Simulation summary

| crystal | symmetry | case | measured | functional | theoretical E_g [eV] |
|---|---|---|---|---|---|
| TiSn3O8 | P3m1 | - | - | hybrid DFT (HSE06) | 4.16 |
| Fe2Ni | I4/mmm | - | - | DFT (PBEsol) | 0.00 |
| Sn2GeSe6 | C2/m | atomically thin sheet, layer count 2 | - | LDA (VWN) | 0.18 |
| IrRh2Sn | I4/mmm | (100)-oriented surface, 4.0 Å thick layer | - | DFT (PBE) | 0.00 |
| PbCdSSe | P6_3mc | (10-10)-oriented surface, 7.1 Å thick layer | - | HSE06@PBE | 2.30 |
| wurtzite SnC | P63mc | - | - | HSE06@PBE | 1.74 |
| wurtzite AlN | P63mc | (10-10) surface, 13.6 Å film | bulk AlN (P63mc): band gap 6.02 eV (298 K, direct) | HSE06@PBE | 3.93 |
| γ-HAlO2 | Cmc2_1 | atomically thin sheet, 1-layer slab | - | HSE06@PBE | 5.89 |
| Hf2ZrSe4Te2 | C2/m | atomically thin sheet, 1-layer slab | - | optB88-vdW | 0.00 |
| BaBiO2Cl | Cmcm | - | band gap 3.71 eV (powder, UV-vis diffuse reflectance) | hybrid DFT (HSE06) | 4.49 |
| bct Sn | I4/mmm | (110)-oriented surface, 10.3 Å thick layer | bulk Sn (α (gray tin), Fd-3m): band gap 0.0 eV (zero-gap) | PBE+SOC | 0.00 |
| LaLuO3 | P3m1 | (11-20)-oriented surface, 5.6 Å thick layer | LaLuO3 (Pnma): optical gap 5.6 eV (at an unstated temperature, on a single crystal) | DFT (PBE) | 2.64 |